rVV10 run on HfSn2S5Se (P3m1) finished: volume = 24 Å³/atom
r²SCAN run on ScAgGa (P-6m2), under uniaxial strain of +1.5% in the [1-100] direction finished: volume = 19 Å³/atom
MACE-MPA-0 (machine-learned potential) run on Tl2HgSiSe4 (I-42m), pressure: 1 GPa finished: volume = 28 Å³/atom
SevenNet-l3i5 (machine-learned potential) run on B2 MgAg finished: volume = 19 Å³/atom; vs experiment: volume = 17.64 Å³/atom (diffraction)